Simulation summary

Crystal, Space group, Case, Method, Remark, Computed electronic band gap [eV], measured
SrCa2SnO, P4/mmm, -, vdW-DF-cx, -, 0.00, -
CuPt2Zn, I-4m2, -, rev-vdW-DF2, -, 0.00, -
3R-tantalum diselenide, -, external pressure of 2 GPa, HSE06+D3(BJ), -, 0.00, "TaSe2 (R3m) at ambient pressure: band gap 0 eV (a metal, no gap)"
HfTiLi, P4/nmm, -, HSE06, -, 0.00, -
CuAlO2 (copper aluminum oxide), I-42d, -, BLYP, -, 0.00, -
RbHS (rubidium hydrosulfide), Cmcm, external pressure of 1.5 GPa, M06-SX, -, 4.40, -
ScAlN2, Cm, cell parameters taken from GaAlN2, HSE06, -, 4.73, -
BaMgB2O5, C2, -, HSE06, -, 6.17, -
HfMoSi2C4, P3m1, -, SOGGA11, -, 0.00, -
Cs2CoS2F, P-3m1, -, r²SCAN, -, 1.33, -
Na2SnTeO6, R3, +2% [0001] uniaxial strain, DD-RSH-CAM, -, 6.61, -
GdFe2, Fd-3m, -, HSE06, not the ground state, 0.00, -